First-principles data

When Ba2PtCu (Amm2, #38) is calculated with SCAN, the N(E) within ~0.2 eV of E_F is 0.611 states/eV per atom and the mean magnitude of the group velocity on the Fermi surface is 4.353 10⁵ m/s.

We ran SevenNet-0 (machine-learned potential) on NiGe4 (P3121, #152) and found that its B_0 is 76 GPa.

We ran r2SCAN+rVV10 on Sc2Bi2TeSe (P4mm) and found that its E_f is -0.9 eV atom⁻¹.

When AgCu5 (P-3m1) is calculated with WC (remark: doubtful: it includes the strain energy of another functional's geometry), the E_f is 0.1 eV atom⁻¹.

We ran PBEsol+DMFT on TiLiAu (I4mm, #107) (remark: not the ground state) and found that its maximum PM-phase persistent d-shell moment is 0.643 μ_B, its largest unscreened (instantaneous) d-shell local moment is 1.803 μ_B and its quasiparticle mass enhancement is 1.681.

When hexagonal Al4SiC4 is calculated with DFT-r2SCAN, the computed smallest valence-to-conduction band gap at the same k-point is 2.146 eV. In the lab, it shows a smallest direct gap of 3.2 eV (hexagonal wurtzite-type Al4SiC4, phase modulated spectroscopic ellipsometry).

We ran evGW0@r2SCAN on C2H3AuClN (P21/m, #11) and found that its computed smallest valence-to-conduction band gap at the same k-point is 6.315 eV.

We ran r2SCAN+SOC on UAsS (P4/nmm, #129) and found that its N(E) within ~0.2 eV of E_F is 0.934 states/eV per atom, its maximum site-projected spin moment is 2.234 μ_B and its maximum on-site orbital magnetic moment (absolute value) is 1.358 μ_B. In the lab, it shows an ordered moment of 1.24 μB (for U, 4 K, neutron powder diffraction).

When Al5GaP5As (P1, #1) is calculated with r2SCAN+D4+SOC, the directionally averaged hole effective mass (harmonic mean) is 0.335 m_0.

We ran DFT (LDA) on ZrSn2S6 (P-31m) (P-31m order with 33% unlike pairs) (remark: doubtful: it includes the strain energy of another functional's geometry) and found that its E_f is -0.9 eV atom⁻¹.

When HfMo2VN4 (Cm) is calculated with DFT-PBEsol, the volume is 10 A^3/atom.

When ZnLuAlTe4 (I-4, #82) is calculated with DSH, the computed bandgap is 2.7 eV.

When V3Te4 (R-3, #148) is calculated with DFT-r2SCAN, the volume is 24 A^3/atom. Experimentally, V3Te4 (C2/m) has a volume of 22.29 Å³/atom (diffraction).

We ran WC on InGeP (P63mc) (-4.5% biaxial strain in the (11-20) plane) and found that its N(E) within ~0.2 eV of E_F is 0.333 states/eV per atom.

When MgHgSe2 (C2/c, #15) is calculated with DFT-HSE06, the computed smallest valence-to-conduction band gap at the same k-point is 2.233 eV.

When YZnIn (P63/mmc, #194) is calculated with DFT-HSE06 (remark: doubtful: it includes the strain energy of another functional's geometry), the E_f is -0.5 eV atom⁻¹.

When Zn7S3Se4 (Imm2, #44) is calculated with Stillinger-Weber (force field), the volume is 22 A^3/atom.

When CdZnSi2O6 (P3m1, #156) is calculated with MACE-MPA-0 (machine-learned potential), the volume is 11 A^3/atom.

When Co2PtNiSi4 (Amm2) is calculated with WC, the N(E) within ~0.2 eV of E_F is 0.434 states/eV per atom, the spin polarization near E_F is -29.94 % and the maximum site-projected spin moment is 0.258 μ_B.

We ran PET-OMAD-S (machine-learned potential) on YHfPt2 (P4/mmm, #123) and found that its volume is 19 A^3/atom.

We ran PET-MAD-S 1.6 (machine-learned potential) on Sr4Sb2S (I4/mmm) and found that its C44 is 3.59 GPa and its Hill-averaged Poisson ratio is 0.336.

When Heusler Co2MnGa is calculated with LAK, the N(E) within ~0.2 eV of E_F is 0.879 states/eV per atom, the mean magnitude of the group velocity on the Fermi surface is 2.850 10⁵ m/s, the spin polarization near E_F is -45.22 % and the maximum site-projected spin moment is 3.127 μ_B. Measurements on it find an ordered moment of 3 μB (L21, for Mn).

We ran PET-MAD-S 1.6 (machine-learned potential) on Al5SiS4 (I4/m, #87) (at 12 gigapascals) and found that its volume is 15 A^3/atom.

We ran DFT-HSE06 on MgSnO3 (P4mm, #99) and found that its computed smallest valence-to-conduction band gap at the same k-point is 2.983 eV.